Within PET-OMat-S (machine-learned potential), Al2CO [I-42d, #122] (remark: without LO-TO splitting) is found to have a highest zone-center phonon of 786 cm-1. Ba3SrTa2O9 [P-3m1, #164] (+1% equibiaxial strain in (0001)) was studied in PET-OMat-S (machine-learned potential), where its volume equals 16.2 Å³/atom. When unstrained Ba3SrTa2O9 (P63/mmc) is measured, the volume is 16.34 Å³/atom (diffraction).